First-principles data

Sc2InAlO6 in R3, Ti incorporated on the Sc sublattice (Ti_Sc) (site 2 of 2), 1 in 8; DFT-PBEsol; net spin moment of the cell 0.926 μB; largest spin moment on one atom 0.618 μB
TiO2 (titanium dioxide) in Pnma; CHGNet 0.3.0 (machine-learned potential); volume 16.7 Å³/atom [observed: TiO2 (P42/mnm): volume = 10.40 Å³/atom (diffraction)]
FeBr3 (iron(III) bromide) in R-3, neutral Fe-site vacancy (V_Fe), under -2.4% of biaxial strain in the (0001) plane, 32-atom cell; r²SCAN+rVV10 (remark: doubtful); net spin moment of the cell 2 μB; largest spin moment on one atom 3.826 μB
α-quartz silica(0001) surface in P3_221, 9.2 Å film; PBE+D3(BJ) (remark: doubtful: it includes the strain energy of another functional's geometry); surface energy 2.24 J/m2 [observed: SiO2 (quartz, P3121): mean surface energy = 0.78 J/m² (powder)]